AgMgO3SV (P1); DFT-r2SCAN (remark: without LO-TO splitting); top optical phonon 870 cm-1
Mg3S7Zn4 (R3m); DFT-PBEsol (remark: without LO-TO splitting); top optical phonon 412 cm-1
HKSZn (R-3m); PET-MAD-S 1.6 (machine-learned potential) (remark: without LO-TO splitting); top optical phonon 1707 cm-1
AlCdSbTe (R3m); DFT-r2SCAN (remark: without LO-TO splitting); top optical phonon 301 cm-1
AlCs2H5 (P4/mmm); PET-MAD-S 1.6 (machine-learned potential) (remark: without LO-TO splitting); top optical phonon 1461 cm-1
CuRh2RuTa8 (I4/mmm); PET-MAD-S 1.6 (machine-learned potential) (remark: without LO-TO splitting); top optical phonon 206 cm-1
LuRhAu2 (P4/mmm), on the lattice of ScRhAu2; HISS (remark: without LO-TO splitting); top optical phonon 188 cm-1
ferroelectric LiNbO3 (R3c), +1% biaxial strain in the (11-20) plane, other dimensions held; PET-OMat-S (machine-learned potential) (remark: without LO-TO splitting); top optical phonon 844 cm-1; vs measured: unstrained LiNbO3 (R-3): highest zone-centre phonon 738 cm⁻¹ (powder, Raman scattering)
Sc3C2 (P-3m1), at 15 GPa; DFT-PBEsol (remark: without LO-TO splitting); top optical phonon 587 cm-1
As2BaCoNi (I-4m2); DFT-r2SCAN (remark: without LO-TO splitting); top optical phonon 249 cm-1
Au2SeSnTe3Zn (Cm); DFT-PBEsol (remark: without LO-TO splitting); top optical phonon 190 cm-1
AlCdLaY (F-43m); HISS (remark: without LO-TO splitting); top optical phonon 208 cm-1